DFT results

rhombohedral GeTi2SnO8 in R3m
functional: PBEsol
crystallographic density D_x: 2.346 g cm⁻³
mean nearest-neighbor separation: 1.775 Å
lattice parameter a: 5.911 Å
lattice parameter c: 29.12 Å
average distance from Ti to its 4 nearest neighbors: 1.800 Å
average distance from Sn to its 4 nearest neighbors: 1.913 Å

marcasite iron disulfide
functional: PBEsol
crystallographic density D_x: 5.103 g cm⁻³
mean nearest-neighbor separation: 2.195 Å
lattice parameter a: 4.370 Å
lattice constant b: 5.338 Å
lattice parameter c: 3.347 Å
average distance from S to its 3 nearest neighbors: 2.206 Å
expt.: density = 4.9 g/cm³ (marcasite), a = 4.445, b = 5.425, c = 3.386 Å (diffraction, on the paper's own axes)

monoclinic ordered Al0.5In0.5N in Cm
functional: PBE
crystallographic density D_x: 5.398 g cm⁻³
mean nearest-neighbor separation: 1.970 Å
lattice parameter a: 5.807 Å
lattice constant b: 10.02 Å
lattice parameter c: 5.387 Å
lattice parameter β (conventional cell): 90.00 degrees

rhombohedral Ge2ScBiSb2Te8 in R3m
functional: rev-vdW-DF2
crystallographic density D_x: 6.309 g cm⁻³
mean nearest-neighbor separation: 2.952 Å
lattice parameter a: 4.266 Å
lattice parameter c: 83.33 Å
average distance from Bi to its 6 nearest neighbors: 3.154 Å
average distance from Sc to its 6 nearest neighbors: 2.961 Å

monoclinic Al5GaPN5 in Cm
functional: PBEsol
crystallographic density D_x: 3.548 g cm⁻³
mean nearest-neighbor separation: 1.934 Å
lattice parameter a: 5.566 Å
lattice constant b: 9.742 Å
lattice parameter c: 5.580 Å
lattice parameter β (conventional cell): 109.0 degrees

ScBSO2 in Cc
functional: PBE
crystallographic density D_x: 3.137 g cm⁻³
mean nearest-neighbor separation: 1.616 Å
lattice parameter a: 8.784 Å
lattice constant b: 5.177 Å
lattice parameter c: 6.943 Å
lattice parameter β (conventional cell): 126.5 degrees

Li2Pd3Pt9Cd2 in Fmm2
functional: PBEsol
crystallographic density D_x: 16.18 g cm⁻³
mean nearest-neighbor separation: 2.708 Å
lattice parameter a: 7.822 Å
lattice constant b: 7.845 Å
lattice parameter c: 15.48 Å
average distance from Pt to its 12 nearest neighbors: 2.759 Å

orthorhombic NbMo2ReS8 in Pmm2
functional: r2SCAN+D3(BJ)
crystallographic density D_x: 5.623 g cm⁻³
mean nearest-neighbor separation: 2.400 Å
lattice parameter a: 3.235 Å
lattice constant b: 11.94 Å
lattice parameter c: 5.560 Å
average distance from Mo to its 6 nearest neighbors: 2.411 Å

tetragonal Bi4ZnCdS8 in I-4
functional: PBE
crystallographic density D_x: 5.612 g cm⁻³
mean nearest-neighbor separation: 2.552 Å
lattice parameter a: 9.505 Å
lattice parameter c: 8.320 Å
average distance from Cd to its 4 nearest neighbors: 2.581 Å
average distance from Zn to its 4 nearest neighbors: 2.402 Å

orthorhombic In2GaP3 in Cmc21
functional: PBE
crystallographic density D_x: 4.448 g cm⁻³
mean nearest-neighbor separation: 2.450 Å
lattice parameter a: 12.29 Å
lattice constant b: 7.095 Å
lattice parameter c: 6.720 Å
average distance from Ga to its 4 nearest neighbors: 2.394 Å

monoclinic PdIr3Co6 in Pm
functional: PBEsol
crystallographic density D_x: 14.10 g cm⁻³
mean nearest-neighbor separation: 2.501 Å
lattice parameter a: 4.532 Å
lattice constant b: 2.610 Å
lattice parameter c: 10.43 Å
lattice parameter β (conventional cell): 98.36 degrees

orthorhombic Y2Sc3Al2InN8 in Pmm2
functional: PBE
crystallographic density D_x: 5.185 g cm⁻³
mean nearest-neighbor separation: 2.201 Å
lattice parameter a: 3.187 Å
lattice constant b: 4.661 Å
lattice parameter c: 12.80 Å
average distance from In to its 6 nearest neighbors: 2.338 Å

Pb4Te3Se in Pm-3m
functional: PBE
crystallographic density D_x: 7.829 g cm⁻³
mean nearest-neighbor separation: 3.246 Å
lattice parameter a: 6.493 Å
average distance from Se to its 6 nearest neighbors: 3.246 Å
average distance from Te to its 6 nearest neighbors: 3.246 Å

monoclinic MgCdZn2SeS3 in Cm
functional: PBEsol
crystallographic density D_x: 4.154 g cm⁻³
mean nearest-neighbor separation: 2.379 Å
lattice parameter a: 14.54 Å
lattice constant b: 3.976 Å
lattice parameter c: 6.890 Å
lattice parameter β (conventional cell): 117.3 degrees

monoclinic B4Ge in Cm
functional: PBEsol
crystallographic density D_x: 3.896 g cm⁻³
mean nearest-neighbor separation: 1.782 Å
lattice parameter a: 8.908 Å
lattice constant b: 6.551 Å
lattice parameter c: 5.714 Å
lattice parameter β (conventional cell): 117.3 degrees

cubic BaSrZrTiO6 in F-43m
functional: PBE
crystallographic density D_x: 5.586 g cm⁻³
mean nearest-neighbor separation: 2.179 Å
lattice parameter a: 8.178 Å
average distance from Ba to its 12 nearest neighbors: 2.892 Å
average distance from Sr to its 12 nearest neighbors: 2.892 Å

trigonal In2GaAl3P6 in P31m
functional: PBE
crystallographic density D_x: 3.474 g cm⁻³
mean nearest-neighbor separation: 2.408 Å
lattice parameter a: 6.907 Å
lattice parameter c: 6.551 Å
average distance from Ga to its 4 nearest neighbors: 2.368 Å
average distance from In to its 4 nearest neighbors: 2.546 Å

monoclinic Pt6LiPd3 in Pm
functional: PBEsol
crystallographic density D_x: 17.10 g cm⁻³
mean nearest-neighbor separation: 2.693 Å
lattice parameter a: 4.702 Å
lattice constant b: 2.734 Å
lattice parameter c: 11.42 Å
lattice parameter β (conventional cell): 98.14 degrees

pyrite-type platinum diantimonide
functional: r2SCAN
crystallographic density D_x: 10.59 g cm⁻³
mean nearest-neighbor separation: 2.697 Å
lattice parameter a: 6.504 Å
average distance from Sb to its 4 nearest neighbors: 2.725 Å
expt.: density = 10.97 g/cm³ (geversite, X-ray density), a = 6.428 Å

Hf4Ni4SiGe3 in P-43m
functional: PBE
crystallographic density D_x: 9.964 g cm⁻³
mean nearest-neighbor separation: 2.519 Å
lattice parameter a: 5.839 Å
average distance from Si to its 4 nearest neighbors: 2.498 Å
average distance from Ge to its 4 nearest neighbors: 2.539 Å

triclinic Ga6AlInP6As2 in P1
functional: PBEsol
crystallographic density D_x: 4.350 g cm⁻³
mean nearest-neighbor separation: 2.375 Å
lattice parameter a: 6.799 Å
lattice constant b: 7.843 Å
lattice parameter c: 7.850 Å
average distance from Al to its 4 nearest neighbors: 2.383 Å

rhombohedral LuInAl2O6 in R3
functional: r2SCAN
crystallographic density D_x: 7.199 g cm⁻³
mean nearest-neighbor separation: 1.935 Å
average distance from Lu to its 6 nearest neighbors: 2.271 Å
average distance from In to its 6 nearest neighbors: 2.214 Å

4H-barium manganite in P63/mmc
functional: PBE
remark: not the ground state
crystallographic density D_x: 6.052 g cm⁻³
mean nearest-neighbor separation: 2.119 Å
lattice parameter a: 5.714 Å
lattice parameter c: 9.327 Å
average distance from Ba to its 12 nearest neighbors: 2.891 Å
expt.: a = 5.638, c = 9.224 Å (4H); BaMnO3 (β, hexagonal, P63/mmc): density = 6.11 g/cm³ (X-ray density)

monoclinic KH2OCl3 in Pc
functional: PBEsol
crystallographic density D_x: 1.867 g cm⁻³
mean nearest-neighbor separation: 1.772 Å
lattice parameter a: 4.250 Å
lattice constant b: 8.806 Å
lattice parameter c: 8.393 Å
lattice parameter β (conventional cell): 112.2 degrees

trigonal CoRh2Al3 in P-3m1
functional: PBE
crystallographic density D_x: 7.393 g cm⁻³
mean nearest-neighbor separation: 2.530 Å
lattice parameter a: 4.178 Å
lattice parameter c: 5.136 Å
average distance from Co to its 8 nearest neighbors: 2.552 Å
average distance from Rh to its 8 nearest neighbors: 2.567 Å

AlIn2Ga3Sb6 in C222
functional: PBEsol
crystallographic density D_x: 6.856 g cm⁻³
mean nearest-neighbor separation: 2.833 Å
lattice parameter a: 3.147 Å
lattice constant b: 23.44 Å
lattice parameter c: 7.854 Å
average distance from In to its 6 nearest neighbors: 3.053 Å

cubic Al3Cu in Pm-3m
functional: PBEsol
crystallographic density D_x: 4.065 g cm⁻³
mean nearest-neighbor separation: 2.753 Å
lattice parameter a: 3.893 Å
average distance from Al to its 12 nearest neighbors: 2.753 Å
average distance from Cu to its 12 nearest neighbors: 2.753 Å

ilmenite nickel titanate
functional: PBEsol
remark: not the ground state
crystallographic density D_x: 5.243 g cm⁻³
mean nearest-neighbor separation: 1.901 Å
lattice parameter a: 5.003 Å
lattice parameter c: 13.55 Å
average distance from Ni to its 6 nearest neighbors: 2.034 Å
expt.: density = 5 g/cm³ (hexagonal, 298 K), a = 5.044, c = 13.819 Å (ilmenite)

cubic ordered Al0.25Ga0.75As in Pm-3m
functional: PBEsol
crystallographic density D_x: 6.010 g cm⁻³
mean nearest-neighbor separation: 2.645 Å
lattice parameter a: 5.290 Å
average distance from Al to its 6 nearest neighbors: 2.645 Å
average distance from Ga to its 6 nearest neighbors: 2.645 Å

monoclinic Al2InGa3P6 in Cm
functional: PBEsol
crystallographic density D_x: 3.713 g cm⁻³
mean nearest-neighbor separation: 2.368 Å
lattice parameter a: 12.94 Å
lattice constant b: 3.900 Å
lattice parameter c: 11.05 Å
lattice parameter β (conventional cell): 115.2 degrees

rhombohedral Cu3TaSe3S in R3m
functional: PBE
crystallographic density D_x: 5.775 g cm⁻³
mean nearest-neighbor separation: 2.381 Å
lattice parameter a: 7.974 Å
lattice parameter c: 10.03 Å
average distance from S to its 4 nearest neighbors: 2.339 Å
average distance from Se to its 4 nearest neighbors: 2.481 Å

hexagonal Mn3Co3AsSbP in P-6
functional: PBE
crystallographic density D_x: 7.963 g cm⁻³
mean nearest-neighbor separation: 2.341 Å
lattice parameter a: 6.163 Å
lattice parameter c: 3.609 Å
average distance from P to its 3 nearest neighbors: 2.210 Å
average distance from Sb to its 3 nearest neighbors: 2.477 Å